DFT results

compound  space group  case  method  remark  highest phonon wavenumber at q = 0 (without LO–TO splitting) [cm⁻¹]  expt.
orthorhombic silver(III) oxide (Ag$_2$O$_3$)  Fdd2  uniaxial [001] strain of -1.5%  DFT-r2SCAN  without LO-TO splitting  579  -
cubic Ti$_3$SnO$_8$  P-43m  -  DFT-HSE06  without LO-TO splitting  804  -
β-Sn  I41/amd  +1.5% uniaxial strain along [100]  DFT-r2SCAN  without LO-TO splitting  123  unstrained Sn (beta-Sn, body-centred tetragonal, I41/amd): highest zone-centre phonon 125.1 cm⁻¹ (300 K, Raman scattering)
tetragonal Ta$_4$CoP  I422  -  DFT-PBEsol  without LO-TO splitting  398  -
rhombohedral ordered Mg$_{0.5}$Cd$_{0.5}$S  R3m  at p = 3 GPa  DFT-PBEsol  without LO-TO splitting  361  -
rhombohedral Y$_2$GeS  R-3m  -  PET-OMat-S (machine-learned potential)  without LO-TO splitting  234  -
tetragonal CaOsPtSi$_2$  I-4m2  -  HSE12  without LO-TO splitting  454  -
LiZnAs  R-3m  -  r²SCAN+rVV10  without LO-TO splitting  353  -
trigonal InAl$_3$SbAs$_3$  P3m1  +3% (10-10) biaxial strain, out-of-plane dimension fixed  DFT-PBEsol  without LO-TO splitting  335  -
tetragonal In$_4$GeBi$_2$S  I-42m  lattice fixed to that of In$_4$GeSb$_2$S  PET-MAD-S 1.6 (machine-learned potential)  without LO-TO splitting  229  -
trigonal Ta$_2$WSnS$_8$  P3m1  -  rVV10  without LO-TO splitting  390  -
tetragonal GdSnN  P4/nmm  at p = 0.5 GPa  DFT-HSE06  without LO-TO splitting  528  -